Simulation summary

- lanthanum scandium indium nitride (LaScIn$_{2}$N$_{4}$) in #65: r2SCAN volume per atom 13.8 Å³/atom
- sodium silver cadmium sulfide (NaAgCdS$_{2}$) in #156: PET-OMat-S (machine-learned potential) volume per atom 22.6 Å³/atom
- zirconium carbide (Zr$_{3}$C) in #12: r2SCAN volume per atom 19.3 Å³/atom
- ordered ZrS$_{0.75}$Se$_{0.25}$Te in #156: BEEF-vdW volume per atom 29.6 Å³/atom
- Mo$_{2}$IrRh intermetallic in #123, +0.8% biaxial strain in the (001) plane: MS2 volume per atom 14.7 Å³/atom
- BaPt$_{2}$Au$_{4}$ intermetallic in #139: HSE03 volume per atom 19.9 Å³/atom
- ordered Cs$_{0.5}$Rb$_{0.5}$CaP in #99: PET-OMat-S (machine-learned potential) volume per atom 34.5 Å³/atom
- Cs2Ca2AsSb in P4mm: vdW-DF volume per atom 41.8 Å³/atom
- BaZnGa$_{2}$Al intermetallic in #119: LDA volume per atom 20.9 Å³/atom
- ordered MgS$_{0.5}$Se$_{0.25}$Te$_{0.25}$ in #38: HSE06 volume per atom 26.1 Å³/atom
- WC-type molybdenum monophosphide, +1% biaxial strain in the (11-20) plane: PBEsol volume per atom 14.3 Å³/atom; vs expt.: unstrained MoP (P-6m2): volume = 14.35 Å³/atom (diffraction)
- Ca2PdIn in Cmmm: PBEsol volume per atom 24.0 Å³/atom
- W2Co6Al3Cu in I4mm: HSE06 volume per atom 11.6 Å³/atom
- Hf$_{3}$BN$_{2}$ in #71, -0.75% biaxial strain in the (001) plane: HSE03 volume per atom 12.2 Å³/atom
- ordered Cs$_{0.5}$Rb$_{1.5}$Te in #115: PBEsol volume per atom 51.9 Å³/atom
- Pb$_{7}$S$_{3}$Se$_{4}$ in #160: PBEsol volume per atom 27.2 Å³/atom